Task: estimate the MACE-MPA-0 (machine-learned potential) result for the (001) surface of IrO2 (space group P42/mnm) (8.0 Å film).
Answer: specific surface energy 2.2 J m-2

Q: What does r2SCAN give for the alpha-MoB(110) surface (6.6 Å film) (remark: doubtful: it includes the strain energy of another functional's geometry)?
A: The specific surface energy is 2.7 J m-2.

Task: estimate the PBEsol result for the point defect Va_Sn× in tetragonal SnSi₂Ge₃ (space group No. 119) (30-atom cell, from the pure elements).
Answer: E_f 1.5 eV

Q: What does PBEsol give for a two-dimensional crystal of Ge₃H (with Cl for the outermost H)?
A: The average nearest-neighbor distance is 2.303 Å, the geometric thickness (center to center of the outermost atoms) is 11.60 Å and the substituent–host nearest-neighbor distance in the film is 2.156 Å.

Q: What does PBEsol give for the point defect P_N in cubic ordered Al₀.₇₅In₀.₂₅N (space group No. 215) (1 in 16)?
A: The length of lattice vector a is 4.587 Å, the ⟨dNN⟩ (dopant site, 4-fold coordination) is 2.268 Å and the change in cell volume per atom is 4.144 %.

Task: estimate the vdW-DF-cx result for the tetragonal CoRuSi₂(110) surface (space group No. 123) (4.1 Å film) (remark: doubtful: it includes the strain energy of another functional's geometry).
Answer: specific surface energy 1.9 J m-2

Q: What does LDA give for monoclinic Ta₆B₄AlSi (space group No. 12)?
A: The volume is 14 A^3/atom.

Q: What does PET-OMat-S (machine-learned potential) give for the point defect Asᵢ× in trigonal AlInScAs₃ (space group No. 156) (24-atom cell, from the pure elements)?
A: The E_f is 1.3 eV.

Task: estimate the PET-MAD-S 1.6 (machine-learned potential) result for the point defect Ge_Zr× (next to 4 Ge, 4 S and 1 Se) in tetragonal Zr₂Ge₂SeS (space group No. 99) (24-atom cell, from the pure elements).
Answer: E_f 4.4 eV

Task: estimate the PBE result for the point defect Nb_Al× (site 2 of 5) in orthorhombic Al₅NbTi₂ (space group No. 25) (under -3% of biaxial strain in the (100) plane ({100} on the underlying tetragonal axes), 32-atom cell, from the pure elements).
Answer: E_f 0.9 eV

Q: What does rev-vdW-DF2 give for cubic ordered PbTe₀.₂₅S₀.₇₅ (space group No. 221)?
A: The arithmetic mean of the Voigt and Reuss shear moduli is 27.34 GPa, the E_VRH is 68.86 GPa, the Poisson's ratio (Voigt–Reuss–Hill average) is 0.259, the vL (polycrystal) is 3.403 km/s, the polycrystalline transverse sound velocity is 1.940 km/s and the Debye temperature (elastic) is 206.4 K.

Task: estimate the PBEsol result for HfSnO4 (space group P21212).
Answer: highest zone-center phonon frequency of the computed cell 748.5 cm^-1

Task: estimate the PBEsol result for SnGe (space group F-43m).
Answer: length of lattice vector a 6.121 Å

Q: What does PBEsol give for the point defect Pb_As (next to 3 Hf and 6 Ru) in trigonal Ru₃Hf₃As₂P (space group No. 143) (1 in 6)?
A: The length of lattice vector a is 6.469 Å, the c is 3.939 Å, the ⟨dNN⟩ (dopant site, 9-fold coordination) is 2.737 Å and the change in cell volume per atom is 2.581 %.

Q: What does PBE give for the point defect Ni_Cu in tetragonal CuMgAs (space group No. 129) (1 in 8)?
A: The substitution energy is -0.3 eV.

Task: estimate the SevenNet-l3i5 (machine-learned potential) result for the point defect Zr_Ti in trigonal TiHf₂CN₂ (space group No. 164) (1 in 4).
Answer: substitution energy 0.0 eV

Q: What does PBEsol give for tetragonal InSc₂YN₄ (space group No. 139)?
A: The second-order elastic constant C33 is 339.8 GPa, the second-order elastic constant C44 is 126.3 GPa, the Poisson's ratio (Voigt–Reuss–Hill average) is 0.234, the vL (polycrystal) is 7.760 km/s, the polycrystalline transverse sound velocity is 4.570 km/s and the Debye temperature (elastic) is 651.4 K.

When bulk SiO2 (phase not stated) is measured, the band gap is 9.0 eV (300 K).
Q: What does PBEsol give for the orthorhombic SiO₂(110) surface (space group No. 20) (13.0 Å film)?
A: The theoretical energy gap is 1.7 eV.

Experimentally, SnO (P4/nmm) has a band gap of 0.7 eV (indirect, approximate).
Task: estimate the PBE+D3(BJ) result for orthorhombic SnO (space group No. 31).
Answer: theoretical energy gap 1.3 eV

When bulk CdTe (cubic, F-43m) is measured, the band gap is 1.45 eV.
Q: What does HSE06@PBE give for the sphalerite-type CdTe(110) surface (4.6 Å film)?
A: The theoretical direct gap Eg,dir is 2.700 eV.

Q: What does PBE+D3(BJ) give for a sheet of TiVSe2Te2 (space group Pm) (1 layer)?
A: The average DOS within approximately ±0.2 eV of the Fermi level is 0.522 states/eV per atom, the spin polarisation near the Fermi level is 42.11 % and the largest single-site spin moment (m_max) is 1.289 μB.

As measured, WS2 (R3m) has an electron affinity of 3.62 eV (film, 1 layer, inverse photoemission with UPS).
Task: estimate the LAK result for a two-dimensional crystal of tungstenite (WS₂) (space group No. 194) (3 layers).
Answer: E_vac − E_CBM 4.0 eV

Task: estimate the PBEsol result for the monoclinic CdPb₃Te₄(100) surface (space group No. 12) (21.9 Å film).
Answer: specific surface energy 0.4 J m-2

Task: estimate the PBEsol result for tetragonal Ni₅Pt₄Fe₂Mn (space group No. 99).
Answer: average DOS within approximately ±0.4 eV of the Fermi level 0.905 states/eV per atom, spin polarisation near the Fermi level -33.08 % and largest single-site spin moment (m_max) 3.434 μB